vdW-DF3-opt2 run on CrB-type PrNi finished: a-axis lattice constant = 3.824 Å, unit-cell parameter b = 10.538 Å, cell parameter along the c axis = 4.316 Å [expt.: a = 3.831, b = 10.543, c = 4.369 Å (diffraction, on the paper's own axes)]
BLYP run on spinel cadmium iron oxide finished: a-axis lattice constant = 8.875 Å [expt.: a = 8.709 Å (powder, diffraction)]